Computed values

r2SCAN run on ScAl2B3N6 (P-6m2) finished: density of states within about 0.4 eV of the Fermi level = 0.108 states/eV per atom
PBE+D3(BJ) run on SbB7N8 (Cm), +1.5% uniaxial strain along [010] (remark: doubtful: the k-mesh, or the interpolation on it, may be too coarse) finished: density of states within about 0.4 eV of the Fermi level = 0.043 states/eV per atom, energy relative to the unstrained cell = 2.546 meV/atom, uniaxial stress, positive in tension = 4.000 GPa
PBEsol run on YCo3 (R-3m), -2.4% isotropic strain within the (0001) plane finished: density of states within about 0.4 eV of the Fermi level = 1.324 states/eV per atom, spin polarisation near the Fermi level = -49.12 %, largest spin moment on one atom = 1.301 μB, mean in-plane stress, positive in tension = -6.054 GPa [experiment: unstrained YCo3 (R-3m): ordered moment 0.4 μB (single crystal, for Co, polarised neutron diffraction)]
PW91 run on Sn5Si7 (P3m1), lattice parameters set to Ge5Si7 values finished: density of states within about 0.4 eV of the Fermi level = 0.089 states/eV per atom
r2SCAN run on Nb3W3C5 (Cm) finished: density of states within about 0.4 eV of the Fermi level = 0.391 states/eV per atom
PBEsol run on Ta6NbC7 (R-3m) finished: density of states within about 0.4 eV of the Fermi level = 0.313 states/eV per atom
PBEsol run on Re2PtGa (Pmmm) finished: density of states within about 0.4 eV of the Fermi level = 0.813 states/eV per atom
r²SCAN+rVV10 run on Hf2TiNbO8 (Cm) (remark: doubtful) finished: density of states within about 0.4 eV of the Fermi level = 0.244 states/eV per atom, spin polarisation near the Fermi level = 42.30 %
LDA run on Ca3NiReSe7 (I4mm) finished: density of states within about 0.4 eV of the Fermi level = 0.560 states/eV per atom
PBE run on Ga7CCl12 (R-3) finished: density of states within about 0.4 eV of the Fermi level = 0.156 states/eV per atom
PBE run on Ba3IrMn2O9 (R3m) (remark: doubtful) finished: density of states within about 0.4 eV of the Fermi level = 0.299 states/eV per atom, spin polarisation near the Fermi level = -47.87 %
PBEsol run on CoNiSi4 (C2/m), -4.5% biaxial strain in the (010) plane finished: density of states within about 0.4 eV of the Fermi level = 0.201 states/eV per atom
r2SCAN run on Ru6Ir (P-3m1) finished: density of states within about 0.4 eV of the Fermi level = 0.816 states/eV per atom
PBE+D3(BJ) run on CrVS4 (P2/m) finished: density of states within about 0.4 eV of the Fermi level = 0.519 states/eV per atom, largest spin moment on one atom = 1.841 μB
PBEsol run on Ta2NbCo9 (R3m) finished: density of states within about 0.4 eV of the Fermi level = 1.079 states/eV per atom
PBE run on VO2 (I4/mmm), antiferromagnetic order between adjacent (001) planes finished: density of states within about 0.4 eV of the Fermi level = 0.661 states/eV per atom, largest spin moment on one atom = 0.427 μB, energy relative to the ferromagnetic start = 72.39 meV per V atom